Computed values

When CrSbF6 [R-3] (keeping the MoSbF6 lattice) is calculated with r²SCAN+rVV10, the largest spin moment on one atom is 2.571 μB.
When CaReF6 [R-3] ((11-20)-plane biaxial strain: -2%) is calculated with LDA, the largest spin moment on one atom is 2.439 μB.
When anhydrous copper nitroprusside (FeCuC5N6O) ((001)-plane biaxial strain: +2.4%) is calculated with r²SCAN, the largest spin moment on one atom is 0.747 μB, the energy relative to the unstrained cell is 11.29 meV/atom and the mean in-plane stress, positive in tension is 3.603 GPa.
When manganese thiochromite [P-1] is calculated with GGA-PBEsol, the largest spin moment on one atom is 3.741 μB. In experiments on MnCr2S4 (Fd-3m), the ordered moment is 4.7 μB (powder, for Mn, 4.2 K, neutron diffraction).
When Ca2LaRuO6 [P-1] is calculated with r²SCAN+SOC (remark: not the ground state), the largest spin moment on one atom is 2.109 μB and the largest orbital moment on one atom, in size is 0.022 μB.
We ran HSE06 on HgRhF6 [R-3] and found that its largest spin moment on one atom is 0.689 μB.
We ran r²SCAN on ZrMn2O6 [P-31m] (at 7.5 GPa) (remark: not the ground state) and found that its largest spin moment on one atom is 2.582 μB.
When Ba2RuInO6 [Fm-3m] is calculated with TASK (remark: not the ground state), the largest spin moment on one atom is 2.109 μB.
When Ca2MnTeO6 [Fm-3m] is calculated with GGA-PBEsol (remark: not the ground state), the largest spin moment on one atom is 3.912 μB.
When copper metasilicate [Pmma] is calculated with rev-vdW-DF2+U (remark: not the ground state), the largest spin moment on one atom is 0.724 μB.
We ran r²SCAN on molybdenum dioxide [Fm-3m] and found that its largest spin moment on one atom is 1.458 μB.
When orthorhombic CuGeO3 [Pmma] (-1.5% uniaxial strain along [010]) is calculated with rVV10 (remark: not the ground state), the largest spin moment on one atom is 0.646 μB, the energy relative to the unstrained cell is 2.408 meV/atom and the uniaxial stress, positive in tension is -4.168 GPa.
When K3MgCoBiO6 [C2] is calculated with HSEsol, the largest spin moment on one atom is 2.703 μB.
We ran PBEsol+SOC on ScVO2Br2 [Pmm2] and found that its largest spin moment on one atom is 1.866 μB and its largest orbital moment on one atom, in size is 0.054 μB.
We ran r²SCAN+rVV10 on CuNiO2 [C2/m] ((001)-plane biaxial strain: -0.5%) (remark: doubtful) and found that its largest spin moment on one atom is 1.546 μB, its energy relative to the unstrained cell is 0.443 meV/atom and its mean in-plane stress, positive in tension is -1.504 GPa.
When CrGaV2O8 [C2/m] is calculated with rVV10, the largest spin moment on one atom is 2.695 μB.
When cesium hexafluoroosmate(V) [R-3m] (applied [1-100]–[11-20] shear of +2.4%) is calculated with PBEsol+SOC, the largest spin moment on one atom is 2.024 μB and the largest orbital moment on one atom, in size is 0.146 μB.
We ran HSE12 on FeTaSe3 [P21/m] (remark: not the ground state) and found that its largest spin moment on one atom is 3.296 μB.
When MgVI4 [R-3m] (+3.6% uniaxial strain along [11-20]) is calculated with PBE0, the largest spin moment on one atom is 2.837 μB.
When Tl2MnCl5Br [I4mm] is calculated with optB88-vdW, the largest spin moment on one atom is 2.827 μB.
When PbMnBr2I2 [C2/m] is calculated with DD-PBE0, the largest spin moment on one atom is 4.627 μB.
We ran HSE06 on VTl2F4 [I4/mmm] ((001)-plane biaxial strain: +0.8%) and found that its largest spin moment on one atom is 2.425 μB, its energy relative to the unstrained cell is 0.671 meV/atom and its mean in-plane stress, positive in tension is 0.740 GPa.
When K2CoF2Br2 [C2/m] (-1% biaxial strain in the (001) plane) is calculated with r²SCAN+rVV10, the largest spin moment on one atom is 2.550 μB, the energy relative to the unstrained cell is 0.751 meV/atom and the mean in-plane stress, positive in tension is -0.570 GPa.
When NaTbO2 [I41/amd] is calculated with GGA-PBEsol, the largest spin moment on one atom is 5.800 μB.
We ran mBJ on LiCo2GaSe4 [I-42m] and found that its largest spin moment on one atom is 2.543 μB.
We ran rMS-RPBEl on Fe2Ga2S5 [P-3m1] (+1.2% uniaxial strain along [11-20]) (remark: not the ground state) and found that its largest spin moment on one atom is 3.522 μB.
We ran HISS on rubidium tetrachlorochromate(II) [I4/mmm] and found that its largest spin moment on one atom is 3.644 μB. In the lab, Rb2CrCl4 (I4/mmm) shows an ordered moment of 3.8 μB (K2NiF4 type, for Cr, 4.3 K, neutron scattering).
When Sr2Mn2OTe2F2 [I4/mmm] (-0.5% [110] uniaxial strain) is calculated with LDA+U, the largest spin moment on one atom is 4.477 μB.
When Ba2CoGe [Cm] is calculated with HSEsol (remark: doubtful), the largest spin moment on one atom is 2.003 μB.
We ran GGA-PBEsol on Cs2KMoBr6 [Fm-3m] (keeping the Cs2KMoCl6 lattice) and found that its largest spin moment on one atom is 2.135 μB.
We ran GGA-PBEsol on CoPtF6 [R-3] and found that its largest spin moment on one atom is 2.587 μB.
We ran HSE06 on ZnCrF6 [R-3] (+1.2% uniaxial strain along [0001]) and found that its largest spin moment on one atom is 1.736 μB, its energy relative to the unstrained cell is 0.366 meV/atom and its uniaxial stress, positive in tension is 0.769 GPa.